First-principles data

Within G0W0 with spin-orbit coupling, Ag₂MgGeTe₄ in I4̄2m is found to have a theoretical VBM–CBM gap of 0.66 eV.

CsPaO₃ in Pm3̄m was studied in DD-r2SCANH with spin-orbit coupling, where its theoretical VBM–CBM gap equals 4.77 eV.

Within HSE06, Mg6TiO8 in Fm-3m is found to have a theoretical VBM–CBM gap of 5.47 eV.

Within an optimally tuned hybrid with spin-orbit coupling, Ag2Al2Te3Se in C2 is found to have a theoretical VBM–CBM gap of 2.50 eV.

CaTe₃ in P4̄2₁m was studied in HSE06, where its theoretical VBM–CBM gap equals 1.13 eV.

In experiments on AgSbO3 (R-3), the band gap is 2.5 eV (ilmenite, ceramic, 300 K, spectroscopic ellipsometry). ilmenite AgSbO₃ in R3̄ was studied in r2SCAN, where its theoretical VBM–CBM gap equals 0.65 eV.

BiInS₂ in P2₁/m was studied in r2SCAN+rVV10, where its theoretical VBM–CBM gap equals 0.00 eV.

Within HSE06, AgC₂S₂O₆F₆ in P1̄ is found to have a theoretical VBM–CBM gap of 2.18 eV.

NaLiCdO2 in C2/m was studied in HSE06, where its theoretical VBM–CBM gap equals 2.77 eV.

Within HSEsol, PbCu₇In₈Te₁₆ in I4̄ is found to have a theoretical VBM–CBM gap of 0.00 eV.

Within HSE06, CaCO3 in P-1 is found to have a theoretical VBM–CBM gap of 6.88 eV.

TiP₂S₆ in Fdd2 was studied in r2SCAN, where its theoretical VBM–CBM gap equals 1.65 eV.